Calculated properties

Formula	Symmetry	Case	experimental value	Method	Remark	Calculated band gap [eV]
In2CO	R-3m	-	-	vdW-DF2	-	0.00
CdMgSe₃Zn	#186	external pressure of 6 GPa	-	HSE06 hybrid DFT	-	2.35
Pt₂Ta	#227	-	-	DFT-LDA	-	0.00
BaIn₂	#74	-	-	r2SCAN meta-GGA	-	0.00
Ca₃CuN₂O	#123	uniaxial strain ∥ [001]: +1%	-	HSE12s	-	0.00
InGa5P6	Pmm2	-	-	DFT (PBEsol)	-	1.34
Mo₄Nb₃Ta₂	#164	-	-	r²SCAN-L	-	0.00
AlCCoFe₂	#123	external pressure of 1.5 GPa	-	DFT-LDA	-	0.00
InNb₃Ru₄	#166	+1.5% (0001) biaxial strain, out-of-plane dimension fixed	-	r²SCAN+D3(BJ)-ATM	-	0.00
FeNbTa	#69	-	-	HSEsol	-	0.00
tantalum(IV) oxide	#88	+3% shear deformation between [110] and [001]	TaO2 (P42/mnm): band gap = 0.3 eV (film, spectroscopic ellipsometry)	HSE06 hybrid DFT	-	1.30
Hf₂S₄Se₂Ta	#156	-	-	HSE06+D3(BJ)	-	0.00
HfSe₄Te	#12	-	-	HSE03	-	0.91
AlNbW₆	#123	+0.8% equibiaxial strain in (001)	-	DFT (PBEsol)	-	0.00
HfSiZr	#139	lattice parameters set to ZrTiSi values	-	r2SCAN meta-GGA	-	0.00
Mo₄TaW₅	#123	+3% equibiaxial strain in (001)	-	DFT (PBEsol)	-	0.00
C₆H₃I₃	#19	-	-	DSH	-	5.25
Al₃Rh₅	#65	-	-	SCAN+rVV10	-	0.00
Bi₂GaIn₃P₂	#38	lattice parameters set to In₃GaP₂Sb₂ values	-	PBEsol+D3(BJ)	-	0.00
AlCu₂GaSe₄	#39	+1.2% equibiaxial strain in (001)	unstrained CuAl0.5Ga0.5Se2 (alloy): band gap = 2.21 eV (single crystal, 10 K, from A exciton series, wavelength-modulated reflectivity)	SG4	-	0.00
Sn2Si4GeC	Pm	+1.12% shear strain between [001] and [010]	-	HSE06 hybrid DFT	-	0.00
PuRu₂Si₂	#69	+1.2% equibiaxial strain in (001)	-	r2SCAN meta-GGA	not the ground state	0.00
Cu3AsSe4	P-43m	-3% uniaxial strain along [001]	unstrained Cu3AsSe4 (I-42m): band gap = 0.88 eV (298 K)	HSE06 hybrid DFT	-	0.00
Al₄NP₂Sb	#1	-	-	HSE06 hybrid DFT	-	0.00